Calculated properties

We ran PBEsol on NaCl-type NaI (under 1 GPa) and found that its elastic constant C44 is 7.16 GPa, its Poisson's ratio (Hill average) is 0.291, its longitudinal speed of sound in a polycrystal is 3.026 km/s, its transverse speed of sound in a polycrystal is 1.643 km/s and its elastic Debye temperature is 173.6 K. In the lab, NaI (Fm-3m) at ambient pressure shows a C44 of 7.33 GPa (300 K) and a longitudinal speed of sound of 2.72 km/s (298 K). In the lab, NaI (NaCl structure, Fm-3m) shows a Debye temperature of 156.1 K (from elastic constants, zero pressure). In the lab, NaI (NaCl structure, Fm-3m) at ambient pressure shows a Poisson's ratio of 0.272 (polycrystal, 298 K, Voigt-Reuss-Hill average of single-crystal constants, from single-crystal elastic constants) and a transverse speed of sound of 1.518 km/s (polycrystal, derived from elastic constants and density, VRH average). We ran GW (G0W0@PBE) on GaAlN2 [P3m1] (+2% biaxial strain in the (0001) plane) and found that its calculated smallest direct gap is 4.022 eV. We ran SevenNet-0 (machine-learned potential) on γ-CuBr [F-43m] (under 1.5 GPa) and found that its volume is 22.5 Å³/atom. As measured, CuBr (F-43m) at ambient pressure has a volume of 23.09 Å³/atom (diffraction). We ran PBEsol on cubic BAs [F-43m] (-1.5% isotropic strain within the (001) plane) and found that its mean electron mass is 0.29 m_e. When Al2Ga2P3As [P3m1] (cell parameters taken from In2Al2P3As) is calculated with HSE06, the calculated smallest direct gap is 1.829 eV. We ran r2SCAN on InAl2NAs2 [I-4m2] and found that its energy of formation is -0.49 eV/atom. We ran r2SCAN on fcc Cu (+1.5% isotropic strain within the (001) plane) and found that its resistivity times mean free path, ρλ (in the basal plane) is 6.593 10⁻¹⁶ Ω m², its resistivity times mean free path, ρλ (along c) is 6.682 10⁻¹⁶ Ω m², its energy relative to the unstrained cell is 1.512 meV/atom and its mean in-plane stress, positive in tension is 1.573 GPa. We ran PBE on TiRhCoAl [P4mm] and found that its volume is 13.4 Å³/atom. We ran PBE on NbTi2B6 [R-3m] and found that its density of states within about 0.4 eV of the Fermi level is 0.242 states/eV per atom, its shear modulus (Hill average) is 237.7 GPa, its Young's modulus (Hill average) is 549.8 GPa, its highest zone-centre vibration of the computed cell is 872.1 cm⁻¹, its Poisson's ratio (Hill average) is 0.156 and its longitudinal speed of sound in a polycrystal is 10.51 km/s. When GaLi [Fd-3m] (-1% isotropic strain within the (001) plane) is calculated with PBEsol (remark: doubtful), the mean distance to the nearest neighbour is 2.656 Å, the shortest distance from Ga to its first shell of neighbours is 2.656 Å, the longest distance from Ga to its first shell of neighbours is 2.656 Å and the strain normal to the (001) plane is 1.115 %. When ordered KI0.75Br0.25 [Pm-3m] is calculated with PBE, the energy of mixing from KI and KBr in the Fm-3m structure is 11.13 meV/atom. We ran BLYP on Zn2CaP2 [P-3m1] (-2% axial strain in the [0001] direction) and found that its mean electron mass is 0.21 m_e. When GaBAs2 [P-4m2] is calculated with PET-OMAD-S (machine-learned potential), the energy of formation is 0.01 eV/atom. We ran PBEsol on A-type Sc2O3 and found that its lowest optical phonon at the zone centre (negative if imaginary) is 186.9 cm⁻¹. We ran PBE on ScGaN2 [P3m1] and found that its energy of formation is -0.97 eV/atom. We ran r2SCAN on Ni3Si [Pm-3m] (remark: doubtful) and found that its phonon-limited resistivity at 300 K is 37.3 μΩ cm. As measured, Ni3Si (Pm-3m) has a resistivity of 93 μΩ cm (293 K). When AlIr2Ta [P4/mmm] is calculated with PBEsol, the energy of formation is -0.82 eV/atom. We ran PBEsol on KF [Fm-3m] (remark: without LO-TO splitting) and found that its top optical phonon is 184 cm-1. Measurements on it find a highest zone-centre phonon of 185.8 cm⁻¹. When half-Heusler NiTiGe is calculated with SCAN, the mean electron mass is 0.88 m_e. When B2 AlCo is calculated with PBEsol, the energy of formation is -0.62 eV/atom. In the lab, it shows a formation enthalpy of -110 kJ/mol (thermochemical measurement). We ran HSEsol on SnCs2Br4Cl2 [I4/mmm] (remark: doubtful: it includes the strain energy of another functional's geometry) and found that its energy of mixing from Cs2SnCl6 and Cs2SnBr6 in the Fm-3m structure is 3.451 meV/atom. When AlB2N2P [I-4m2] (-2.4% uniaxial strain along [100]) is calculated with HSE06@PBE, the calculated band gap is 1.67 eV. We ran PET-OMAD-S (machine-learned potential) on FeSi-type GaPt and found that its shear modulus (Hill average) is 53.73 GPa, its Young's modulus (Hill average) is 146.7 GPa, its elastic constant C11 is 254.4 GPa, its elastic constant C12 is 144.2 GPa, its elastic constant C44 is 52.84 GPa and its Poisson's ratio (Hill average) is 0.365. We ran PBE+D3(BJ) on LaIn3 [Pm-3m] (+4.5% uniaxial strain along [110]) and found that its density of states within about 0.2 eV of the Fermi level is 0.522 states/eV per atom and its uniaxial stress, positive in tension is 2.987 GPa. We ran PBE on ordered RbI0.5Br0.5 [P4/mmm] and found that its volume is 48.2 Å³/atom. When BaAlSiH [P3m1] is calculated with GW (G0W0@PBE), the calculated band gap is 1.07 eV. We ran PET-OMAD-S (machine-learned potential) on rock salt KCl and found that its volume is 30.4 Å³/atom. In the lab, it shows a volume of 31.15 Å³/atom (diffraction). When ordered Cd0.5Zn0.5Se [P-4m2] (under 6 GPa) is calculated with PBEsol+D3, the calculated smallest direct gap is 1.031 eV. Measurements on Cd0.5Zn0.5Se (alloy, F-43m) at ambient pressure find a band gap of 2.1 eV (experimental value quoted from Adachi's 2009 compilation). We ran MACE-MPA-0 (machine-learned potential) on B2 ZnY [Pm-3m] (+3% axial strain in the [001] direction) (remark: without LO-TO splitting) and found that its top optical phonon is 129 cm-1. We ran PET-OMat-S (machine-learned potential) on ScInN2 [R3m] and found that its lowest optical phonon at the zone centre (negative if imaginary) is 105.9 cm⁻¹, its mean lattice thermal conductivity at 300 K is 62.50 W/(m K), its lattice thermal conductivity across the c axis at 300 K is 73.16 W/(m K), its lattice thermal conductivity along the c axis at 300 K is 41.17 W/(m K) and its mean lattice thermal conductivity at 300 K with a single isotope of each element is 62.82 W/(m K). When Al3PAs2 [I-4m2] is calculated with PET-OMat-S (machine-learned potential), the energy of formation is -0.52 eV/atom. When Cr3Si-type HgTi3 is calculated with PET-OMAD-S (machine-learned potential), the bulk modulus is 124 GPa.